First-principles data

We ran r²SCAN+rVV10 on LiCaAlF6 in P-31c and found that its atomic volume is 11.4 A^3/atom. In experiments on it, the volume is 11.57 Å³/atom (diffraction).
We ran r²SCAN on Mo₄Ir₅Ge in Amm2, no. 38 and found that its atomic volume is 14.8 A^3/atom.